A sheet of Sb2Se2Te (+1.5% biaxial strain in its plane) was studied in revPBE+SOC (remark: doubtful), where its electron affinity equals 4.91 eV.
Within PBEsol, Pd$_3$Ag$_3$Sn$_2$ intermetallic in Pm is found to have a cell volume per atom of 18.0 Å³/atom.
Within BLYP+D3(BJ), trigonal Mg$_3$Sb$_2$ (same cell size and shape as Mg$_3$Bi$_2$) is found to have an arithmetic mean of the Voigt and Reuss shear moduli of 14.30 GPa, an E$_{Hill}$ of 37.66 GPa, an elastic modulus C$_{11}$ of 66.70 GPa, an elastic modulus C$_{12}$ of 29.83 GPa, an elastic modulus C$_{13}$ of 11.38 GPa and an elastic modulus C$_{33}$ of 70.40 GPa. Measurements on unstrained Mg3Sb2 (P-3m1) find a shear modulus of 15.7 GPa (resonant ultrasound spectroscopy) and a Young's modulus of 41 GPa (approximate value).
Within TPSS, a two-dimensional crystal of cadmium tin oxide CdSn$_5$O$_6$ (remark: doubtful) is found to have an IP of 4.78 eV.
Within PET-OMat-S+D3(BJ) (machine-learned potential), Sn$_2$S$_3$Se in P2$_1$/m (under biaxial strain of -2.25% in the (001) plane) is found to have a cell volume per atom of 23.0 Å³/atom.
SnGeSe$_2$ in Pmc2$_1$ (uniaxial strain ∥ [100]: +2%) was studied in HSE06@PBE, where its calculated smallest valence-to-conduction band gap at the same k-point equals 1.083 eV.
Within LDA, WC-type VN is found to have a Fermi velocity averaged over the Fermi surface of 2.575 10⁵ m/s.
Within WC, NiAs-type PtBi is found to have a D(E) averaged from about 0.2 eV below to about 0.2 eV above E$_F$ of 0.462 states/eV per atom and a Fermi velocity averaged over the Fermi surface of 8.943 10⁵ m/s.
Within MACE-MPA-0 (machine-learned potential), the barium palladium nickel arsenide BaPdNiAs$_2$ in I-4m2 (under biaxial strain of +0.5% in the (110) plane) is found to have a cell volume per atom of 21.7 Å³/atom.
the copper aluminum titanium oxide CuAlTi$_2$O$_6$ in R3 (under biaxial strain of -2.25% in the (0001) plane) was studied in PET-MAD-S 1.6 (machine-learned potential), where its strain energy equals 14.57 meV atom⁻¹ and its half-trace of the in-plane stress tensor (compression negative) equals -10.68 GPa.
3C-SiC was studied in PBE, where its enthalpy of formation equals -0.27 eV/atom. In the lab, SiC (F-43m) shows a formation enthalpy of -65.3 kJ/mol (β, cubic, 298 K).
Within r²SCAN, the tin tungsten oxide SnWO$_5$ in Pmc2$_1$ (uniaxial [001] strain of +2%, laterally clamped) is found to have an orientationally averaged effective hole mass (harmonic average) of 5.073 m_e, a strain energy of 0.715 meV atom⁻¹ and a uniaxial stress (+ tensile, − compressive) of 0.699 GPa.
Within PBE+U, Ba4Mg3CoF16 in Cm is found to have an enthalpy of formation of -3.85 eV/atom.
the calcium lead zirconium oxide CaPbZr$_2$O$_6$ in Pmm2 was studied in TPSS, where its calculated VBM–CBM gap equals 3.36 eV.
Within SevenNet-l3i5 (machine-learned potential), Eu3Ga in Fm-3m (remark: without LO-TO splitting) is found to have an ω$_{max}$(Γ) of 76 1/cm.
Within PBEsol, the lanthanum lutetium tantalum oxide LaLuTa$_2$O$_8$ in C2 is found to have a shortest center-to-vertex distance in the O coordination polyhedron of 1.865 Å and a longest O bond length in the first coordination shell of 1.961 Å.
HfZrWMo3 in R3m (+1.5% biaxial strain in the (0001) plane) was studied in PET-OMat-S (machine-learned potential), where its cell volume per atom equals 18.6 Å³/atom.
delta′-NbN (uniaxial strain ∥ [0001]: +2%) was studied in optB88-vdW (remark: without LO-TO splitting), where its ω$_{max}$(Γ) equals 626 1/cm.
Within GFN1-xTB (tight binding), the zirconium titanium nitride ZrTi$_4$N$_5$ in Immm (+2% biaxial (001) strain at constant perpendicular cell length) is found to have a strain energy of 13.58 meV atom⁻¹ and a half-trace of the in-plane stress tensor (compression negative) of 9.889 GPa.
Within PBEsol, the yttrium scandium aluminum nitride Y$_6$ScAlN$_8$ in C2/m is found to have a bulk modulus B of 178 GPa.
SrCaNbZrO6 in F-43m was studied in PET-MAD-S 1.6 (machine-learned potential), where its cell volume per atom equals 13.5 Å³/atom.
the hafnium titanium oxide HfTiO$_4$ in P-42$_1$m (uniaxial strain ∥ [100]: +0.5%) was studied in rev-vdW-DF2, where its cell volume per atom equals 11.4 Å³/atom.
Within GLLB-SC, the magnesium zinc selenide MgZnSe$_2$ in Cm (uniaxial strain ∥ [001]: -1.2%) is found to have a CBM effective mass of 0.19 m_e.
Hg$_2$BrI in I4mm (under biaxial strain of +3% in the (110) plane) was studied in r²SCAN, where its calculated smallest valence-to-conduction band gap at the same k-point equals 2.550 eV.